Computed values

Sr2TlInBr2Cl4 (P1) was studied in MACE-MPA-0 (machine-learned potential), where its average volume per atom equals 37 Å3/atom.
Ga4SnSb2Te (I-42m) was studied in PET-OMat-S (machine-learned potential), where its lowest optical phonon frequency at Γ (imaginary shown as negative) equals 45.76 1/cm.
Within DFT-PBEsol, KTaO3 (KTO) (Pm-3m) (remark: without LO-TO splitting) is found to have a highest-frequency Γ mode without LO–TO splitting of 528 1/cm. In the lab, it shows a highest zone-centre phonon of 546 cm⁻¹ (single crystal, 300 K, hyper-Raman scattering).
Within DFT-HSE06, In3Al4P4As3 (R3m) (at 3 GPa) is found to have an a-axis lattice constant of 4.008 angstrom, a c-axis lattice parameter of 68.96 angstrom, a mass density of 4.159 g/cm^3, a mean nearest-neighbour distance of 2.419 angstrom, a d_min(P–first shell) of 2.333 angstrom and a longest center-to-vertex distance in the P coordination polyhedron of 2.531 angstrom.
Within PBEsol on HSE06 bands + SOC, CdI2-type silicon disulfide is found to have an isotropically averaged electron mobility μe at 300 K of 95.62 cm2/V·s, an electron mobility perpendicular to the c axis at 300 K of 137.9 cm2/V·s, a 300 K electron mobility along the crystallographic c-axis of 11.13 cm2/V·s, a hole mobility at 300 K averaged over x, y and z of 49.11 cm2/V·s, a basal-plane hole mobility at 300 K of 71.36 cm2/V·s and a c-axis hole mobility at 300 K of 4.599 cm2/V·s.
In2MnMgF6 (Fm-3m) was studied in DFT-PBEsol, where its Poisson's ratio (Hill) equals 0.347, its longitudinal sound velocity vl (polycrystalline) equals 4.688 km/s, its vt (polycrystal) equals 2.269 km/s and its Debye temperature (elastic) equals 313.9 K.
K2GaInO4 (P2/m) was studied in DFT-r2SCAN, where its average volume per atom equals 13 Å3/atom.
Within DFT-HSE06, ZrRhPdAu (Pmmm) (uniaxial strain ∥ [010]: +0.8%) is found to have a lowest optical phonon frequency at Γ (imaginary shown as negative) of 110.7 1/cm.
RbICl2 (rubidium dichloroiodide) (P63/mmc) was studied in rMS-RPBEl, where its average volume per atom equals 55 Å3/atom.
Within TM, α-Sn (Fd-3m) (+1.6% uniaxial strain along [001]) is found to have a calculated electronic band gap of 0.0 eV. Experiment gives unstrained Sn (α (gray tin), Fd-3m) a band gap of 0.0 eV (zero-gap).
Within DFT-HSE06, HfCu4Ga (F-43m) is found to have an average volume per atom of 14 Å3/atom.
Rh3CuAl4 (P4/mmm) was studied in LAK, where its heat of formation equals -0.9 eV per atom.
Th2As2Se (P-3m1) was studied in DFT-PBEsol, where its heat of formation equals -1.2 eV per atom.
8H-silicon carbide (uniaxial strain ∥ [1-100]: +3%) was studied in Tersoff (force field), where its E(ε) − E(0) equals 12.74 meV/atom and its axial stress under uniaxial loading (tensile positive) equals 13.08 GPa.
Within DFT-PBEsol, Sn3PbO6 (R3) is found to have a mass density of 6.145 g/cm^3, a mean nearest-neighbour distance of 2.106 angstrom, an a-axis lattice constant of 5.469 angstrom, an avg. distance from Pb to its 3 NNs of 2.182 angstrom and an avg. distance from Sn to its 3 NNs of 2.127 angstrom.
B1 scandium monosulfide was studied in DFT-PBEsol, where its average volume per atom equals 17 Å3/atom. Experimentally, it has a volume of 17.23 Å³/atom (diffraction).
Ni5Al (Cmmm) (-3% uniaxial strain along [001]) was studied in MACE-MPA-0 (machine-learned potential), where its lowest optical phonon frequency at Γ (imaginary shown as negative) equals 156.3 1/cm.
Within DFT (LDA), cinnabar (HgS) (P3221) is found to have an average volume per atom of 22 Å3/atom. Experimentally, it has a volume of 23.55 Å³/atom (diffraction).
AuIn2 (Fm-3m) (+0.8% uniaxial strain along [111]) was studied in DFT-r2SCAN, where its lowest optical phonon frequency at Γ (imaginary shown as negative) equals 113.9 1/cm.
YZrNi4Al2 (P-6m2) was studied in PET-OMat-S (machine-learned potential), where its heat of formation equals -0.6 eV per atom.
Ba2CuAgO8 (P1) was studied in MS0, where its average volume per atom equals 15 Å3/atom.
Within r2SCAN+D3(BJ), Al4HfTiO10 (Amm2) is found to have a ⟨ε∞⟩ of 3.585 and an isotropically averaged refractive index n(λ → ∞) of 1.893.
Within GW (G0W0@r2SCAN), Mg3HgSe4 (R-3m) is found to have a calculated minimum direct band gap of 1.480 eV.
Within DFT-PBEsol, NaCuAl2O4 (R-3m) ((1,1) superlattice) is found to have a ⟨ε∞⟩ of 3.912, a R(589 nm) of 13.19 %, a RI at 589 nm of 2.140, an Im(ñ) at 589 nm of 0.034, a RI at 193 nm of 1.931 and an Im(ñ) at 193 nm of 0.435.